DFT results

HSE predicts that WNi2Cu (P4/mmm, tetragonal) has a density of states N(E) averaged over approximately E_F ± 0.2 eV of 0.363 states/eV per atom and a mean carrier speed at the Fermi energy of 6.763 10⁵ m/s. WC predicts that a (10-10)-oriented surface of Sc3Cu4Si2 (P-62m, hexagonal) (film thickness 21.9 Å) has a density of states N(E) averaged over approximately E_F ± 0.2 eV of 0.554 states/eV per atom. HSE predicts that a Si substitutional on P (Si_P) in BaNbP2O8 (P-3m1, trigonal) (25% Si substitution) has a density of states N(E) averaged over approximately E_F ± 0.4 eV of 0.194 states/eV per atom. HSE gives a (110)-oriented surface of CaMg2Y3 (P4/mmm, tetragonal) (film thickness 7.9 Å) (remark: doubtful: it includes the strain energy of another functional's geometry) a surface energy γ of 0.86 J m-2. Experimentally, undoped As2Te3 (C2/m) has a band gap of 1.0 eV (298 K). r2SCAN+rVV10 predicts that a Fe substitutional on As (Fe_As) (6-fold site) in α-arsenic(III) telluride (C2/m, monoclinic) (1-in-12 replacement) has a calculated widest gap in the density of states around E_F of 0.227 eV and a calculated occupied-unoccupied gap of 0.227 eV. PET-OMat-S (machine-learned potential) predicts that a (010)-oriented surface of copper(II) molybdate-III (P-1, triclinic) (film thickness 9.7 Å) (remark: not the ground state) has a surface energy γ of 0.68 J m-2. HSE gives the (100) surface of Y4BiTe3 (I4/mmm) (6.1 Å film) (remark: doubtful) a density of states N(E) averaged over approximately E_F ± 0.2 eV of 0.477 states/eV per atom. GGA-PBEsol predicts that Co substituting for Nb in KNbO3 (P4mm) (25% Co) has a unit cell dimension a of 3.967 angstrom, a lattice constant c of 3.910 angstrom, a mean dopant-site bond length (CN = 6) of 1.900 angstrom and a ΔV_atom/V_atom of -3.848 %. GGA-PBEsol gives Ta3Mo2Rh (P4/mmm, tetragonal) a density of states N(E) averaged over approximately E_F ± 0.4 eV of 0.648 states/eV per atom. HSE predicts that beta-strontium carbodiimide has a calculated minimum direct energy gap of 5.350 eV. r2SCAN+rVV10 gives a (001)-oriented surface of MnFe2Pt8 (C2/m, monoclinic) (film thickness 11.8 Å) (remark: doubtful: it includes the strain energy of another functional's geometry) a surface energy γ of 2.31 J m-2. Measurements on TaSe2 (P-3m1) find a = 3.47, c = 6.256 Å (3 K, neutron powder diffraction) and a density of 8.569 g/cm³ (1T). r2SCAN+D3(BJ) gives 1T-TaSe2 (P-3m1) a unit cell dimension a of 3.484 angstrom, a lattice constant c of 6.295 angstrom, a calculated density of 8.503 g/cc, an average nearest-neighbor distance ⟨d_NN⟩ of 2.591 angstrom and an average distance between Ta and its 6 nearest neighbours of 2.591 angstrom.